Calculated properties

Calculations on an Ag dopant on a Cu site (Ag_Cu) in monoclinic Cu2B2SSe3 (#5) (substituted fraction x = 1/8) with HISS yield a theoretical largest gap near EF of 2.763 eV and a theoretical E_LUMO − E_HOMO of 2.763 eV.
With HISS, we obtain for a P dopant on a Te site (P_Te) in orthorhombic Cd8S5SeTe2 (#25) (substituted fraction x = 1/4) (remark: doubtful) a theoretical largest gap near EF of 1.071 eV and a cell spin magnetic moment of 1 Bohr magnetons.
With HSE, we obtain for trigonal AlGa2As3 (#156) a theoretical largest gap near EF of 1.696 eV and a theoretical E_LUMO − E_HOMO of 1.696 eV.
Calculations on a neutral Cs vacancy in CsBeBr3 (R3m) (35-atom cell) with HSE yield a theoretical largest gap near EF of 5.519 eV and a theoretical E_LUMO − E_HOMO of 0.000 eV.
Calculations on orthorhombic BrCl (bromine monochloride) (#63) with rev-vdW-DF2 yield a theoretical largest gap near EF of 1.634 eV and a theoretical E_LUMO − E_HOMO of 1.634 eV.
Calculations on Pb3SSeTe (Imm2) with HSE yield a theoretical largest gap near EF of 0.740 eV and a theoretical E_LUMO − E_HOMO of 0.740 eV.
With HSE, we obtain for a neutral P vacancy (site 2 of 5) in AlB5P5As (Pm) (24-atom cell) (remark: doubtful: the cell, or its vacuum, may be too small for this result) a theoretical largest gap near EF of 0.521 eV.
Calculations on a Ni dopant on a Sc site (Ni_Sc) (site 2 of 2) in orthorhombic Sc2S3 (scandium(III) sulfide) (#70) (substituted fraction x = 1/16) with r²SCAN yield a theoretical largest gap near EF of 0.423 eV and a theoretical E_LUMO − E_HOMO of 0.134 eV. Experiment gives undoped Sc2S3 (Fddd) a band gap of 2.78 eV.
With AM05, we obtain for P substituting for S in MgCdSTe (I212121) (1 in 8) a theoretical largest gap near EF of 1.179 eV and a theoretical E_LUMO − E_HOMO of 0.000 eV.
With optB88-vdW, we obtain for a neutral Cu interstitial in MgMn2Cl6 (C2/m) (36-atom cell) (remark: not the ground state) a theoretical largest gap near EF of 1.593 eV and a theoretical E_LUMO − E_HOMO of 0.000 eV.
With HSE06+D3(BJ), we obtain for Ga4Al4TeSe7 (P3m1) a theoretical largest gap near EF of 1.367 eV and a theoretical E_LUMO − E_HOMO of 1.367 eV.
With evGW@r2SCAN, we obtain for monoclinic GaCsS3 (#14) a theoretical largest gap near EF of 5.266 eV and a theoretical E_LUMO − E_HOMO of 5.266 eV. Experimentally, it has an optical gap of 2.78 eV (at an unstated temperature, by diffuse reflectance spectroscopy, on a powder).
Calculations on a Bi dopant on an As site (Bi_As) in orthorhombic Ag3AsS4 (silver thioarsenate) (#31) (substituted fraction x = 1/4) with HISS (remark: doubtful) yield a theoretical largest gap near EF of 1.607 eV.
Calculations on a Te dopant on a Sb site (Te_Sb) (next to 3 Al and 1 In) in monoclinic Al3In4P5Sb2 (#8) (substituted fraction x = 1/4) with HSE yield a theoretical largest gap near EF of 1.122 eV and a theoretical E_LUMO − E_HOMO of 0.000 eV.
With HSE, we obtain for a Bi dopant on a S site (Bi_S) (next to 1 Cd and 3 Mg) in triclinic Cd4Mg3S4Se3 (#1) (substituted fraction x = 1/8) a theoretical largest gap near EF of 0.976 eV, a theoretical E_LUMO − E_HOMO of 0.976 eV, a cell spin magnetic moment of 1 Bohr magnetons and a maximum spin magnetic moment on a single atom of 0.355 Bohr magnetons.
Calculations on an Ag dopant on a Mg site (Ag_Mg) in tetragonal HgMgSi2P4 (#82) (substituted fraction x = 1/8) with HSE yield a theoretical largest gap near EF of 1.461 eV, a cell spin magnetic moment of 1 Bohr magnetons and a maximum spin magnetic moment on a single atom of 0.127 Bohr magnetons.
Calculations on the neutral As vacancy (V_As) (site 3 of 5) in orthorhombic Ga5In2P2As5 (#44) (periodic cell with 28 atoms) with HSE yield a theoretical largest gap near EF of 0.515 eV and a theoretical E_LUMO − E_HOMO of 0.000 eV.
With GGA-PBEsol, we obtain for a Sb dopant on a vanadium site (Sb_V) in monoclinic V2HfO6 (#12) (substituted fraction x = 1/6) (remark: doubtful) a theoretical largest gap near EF of 0.799 eV.
Calculations on Bi substituting for C in AgNCO (P21/m) (1 in 8) with HSE (remark: doubtful) yield a theoretical largest gap near EF of 1.945 eV.
With SOGGA11-X, we obtain for B substituting for Ga (site 1 of 3) in In4Ga3P6As (R3m) (1 in 9) a theoretical largest gap near EF of 2.451 eV and a theoretical E_LUMO − E_HOMO of 2.451 eV.
With DD-RSH-CAM, we obtain for orthorhombic Zn4SSe2Te (#38) a theoretical largest gap near EF of 1.958 eV and a theoretical E_LUMO − E_HOMO of 1.958 eV.
Calculations on neutral Cu in an interstitial position (Cu_i) in orthorhombic AuLaS2 (#57) (periodic cell with 32 atoms) with HSE yield a theoretical largest gap near EF of 1.972 eV and a theoretical E_LUMO − E_HOMO of 0.000 eV.
Calculations on trigonal ZnCd3S4 (#156) with OFR2 yield a theoretical largest gap near EF of 1.281 eV and a theoretical E_LUMO − E_HOMO of 1.281 eV.
With M08-SO, we obtain for wurtzite-stannite Cu2MgSiS4 a theoretical largest gap near EF of 5.410 eV and a theoretical E_LUMO − E_HOMO of 5.410 eV. In experiments on it, the band gap is 3.2 eV (powder, UV/Vis/NIR diffuse reflectance).
With HSE, we obtain for an As dopant on a P site (As_P) (site 1 of 2) in rhombohedral Cu3P2O8 (#146) (substituted fraction x = 1/4) (remark: not the ground state; doubtful) a theoretical largest gap near EF of 3.353 eV.
With HSE, we obtain for a Br dopant on an I site (Br_I) in trigonal ThCs2I6 (#164) (substituted fraction x = 1/18) a theoretical largest gap near EF of 4.111 eV and a theoretical E_LUMO − E_HOMO of 4.111 eV.
Calculations on monoclinic AgYSrSe3 (#12) with GGA-PBEsol (remark: doubtful: it relaxed to a cell whose proportions differ from the given one's by over 8%) yield a theoretical largest gap near EF of 0.611 eV and a theoretical E_LUMO − E_HOMO of 0.611 eV.
With r²SCAN, we obtain for tetragonal Al2AsBi (#122) a theoretical largest gap near EF of 1.149 eV and a theoretical E_LUMO − E_HOMO of 1.149 eV.
With DD-RSH-CAM, we obtain for open-framework silicon (Si24) (#63) a theoretical largest gap near EF of 0.937 eV and a theoretical E_LUMO − E_HOMO of 0.937 eV. Measurements on Si (Cmcm) find a band gap of 1.35 eV (Si24, quasi-direct).
Calculations on the neutral F vacancy (V_F) in cubic AlNaCs2F6 (#225) (periodic cell with 40 atoms) with LDA yield a theoretical largest gap near EF of 5.297 eV and a theoretical E_LUMO − E_HOMO of 0.450 eV.
Calculations on a Ga dopant on an In site (Ga_In) (site 2 of 2) in indium vanadate-I (substituted fraction x = 1/4) with r2SCAN+D3(BJ) yield a theoretical largest gap near EF of 3.304 eV and a theoretical E_LUMO − E_HOMO of 3.304 eV.
With r²SCAN, we obtain for monoclinic NiV2O6 (nickel metavanadate) (#15) (remark: doubtful: two programs disagree under PBEsol) a theoretical largest gap near EF of 2.024 eV and a theoretical E_LUMO − E_HOMO of 2.024 eV.